Calculated properties

Q: What does PBEsol give for rhombohedral tantalum vanadium carbide TaV2C2 (No. 166)?
A: The average volume per atom is 11 A^3/atom.

Q: What does PET-MAD-S 1.6 (machine-learned potential) give for monoclinic scandium selenide Sc6Se5 (No. 12)?
A: The average volume per atom is 21 A^3/atom.

Q: What does PBEsol give for trigonal Cd3SeTe2 (No. 164)?
A: The average volume per atom is 26 A^3/atom.

Q: What does r2SCAN give for orthorhombic uranium iron sulfide UFeS3 (No. 63) (remark: doubtful: it relaxed to a cell whose proportions differ from the given one's by over 8%)?
A: The average volume per atom is 19 A^3/atom.

Task: estimate the PBEsol result for rhombohedral lanthanum scandium phosphide LaScP2 (No. 166).
Answer: average volume per atom 22 A^3/atom

Task: estimate the MACE-MPA-0 (machine-learned potential) result for orthorhombic Au-Bi compound Au3Bi (No. 59).
Answer: average volume per atom 22 A^3/atom

Q: What does HSEsol give for tetragonal Au-Cu-In compound Au4CuIn4 (No. 121)?
A: The average volume per atom is 20 A^3/atom.

Task: estimate the EAM (force field) result for tetragonal W-Pd-Cu compound WPd3Cu2 (No. 123) ((001) biaxial strain, ε = -1%).
Answer: average volume per atom 15 A^3/atom

Task: estimate the PET-OMat-S (machine-learned potential) result for InSc4N5 (I4/m) (+0.75% biaxial strain in the (001) plane).
Answer: average volume per atom 12 A^3/atom

Q: What does PBEsol give for tetragonal K5AgO2Se (No. 123) (ε_[001] = +2%, uniaxial)?
A: The average volume per atom is 28 A^3/atom.

Task: estimate the PBEsol result for rhombohedral SrB2PbO6 (No. 148) ((0001) biaxial strain, ε = -1.5%).
Answer: average volume per atom 12 A^3/atom

Q: What does PET-OMAD-S (machine-learned potential) give for Ti2BiSb3 (Fmm2)?
A: The average volume per atom is 22 A^3/atom.

Q: What does rigid-ion Morse (force field) give for orthorhombic strontium scandium oxide Sr2Sc2O5 (No. 55) (pressure: 6 GPa)?
A: The average volume per atom is 14 A^3/atom.

Task: estimate the r2SCAN result for hexagonal magnesium aluminum nitride MgAl2N (No. 194).
Answer: average volume per atom 13 A^3/atom

Q: What does r2SCAN give for monoclinic ordered Ba0.5Ca0.5Cu4P2 (No. 12)?
A: The average volume per atom is 16 A^3/atom.

Q: What does PET-OMat-S (machine-learned potential) give for monoclinic barium antimonide BaSb3 (No. 14) (pressure: 2 GPa)?
A: The average volume per atom is 34 A^3/atom.

Task: estimate the HSE06+D3 result for trigonal Al6Se5S (No. 156) ((0001) biaxial strain, ε = +1.5%).
Answer: average volume per atom 25 A^3/atom

Q: What does CHGNet 0.3.0 (machine-learned potential) give for rhombohedral barium bismuth tantalum oxide Ba2BiTaO6 (No. 148) (pressure: 9 GPa)?
A: The average volume per atom is 15 A^3/atom.

Q: What does r²SCAN+rVV10 give for CuSiS2Se (C2/m)?
A: The average volume per atom is 21 A^3/atom.

Q: What does PBEsol give for tetragonal Ga2BP2As (No. 119)?
A: The average volume per atom is 18 A^3/atom.

Task: estimate the PET-OMat-S (machine-learned potential) result for tetragonal strontium rhodium platinum silicide Sr2RhPt3Si4 (No. 115).
Answer: average volume per atom 18 A^3/atom

Task: estimate the r2SCAN result for Ba3In4O9 (R32).
Answer: average volume per atom 15 A^3/atom

Task: estimate the PBEsol result for monoclinic lead copper tungsten oxide Pb2CuWO6 (No. 12).
Answer: average volume per atom 13 A^3/atom

Task: estimate the PBEsol result for IrPb (Cmcm).
Answer: average volume per atom 21 A^3/atom
Experiment gives IrPb (P63/mmc) a volume of 19.21 Å³/atom (diffraction).